Task: estimate the linear response in r2SCAN result for Nb4CoNi intermetallic (P4/mcc, #124) (spin-orbit: if heavy).
Answer: λ_ep 0.63

Task: estimate the DFT-r2SCAN result for MgAl2SiAs4 (Pmn21, #31).
Answer: density 3.64 g/cm^3, decomposition energy (negative if stable) 9 meV/atom and cohesive energy of the solid 3.65 eV atom⁻¹

Q: What does DFT-HSE06 give for irarsite (IrAsS) (P213, #198)?
A: The calculated VBM–CBM gap is 2.4 eV.

Task: estimate the DFT-r2SCAN result for lanthanum monotelluride (LaTe) (P-6m2, #187).
Answer: volume per atom 35 Å³ per atom
As measured, LaTe (Fm-3m) has a volume of 33.11 Å³/atom (diffraction).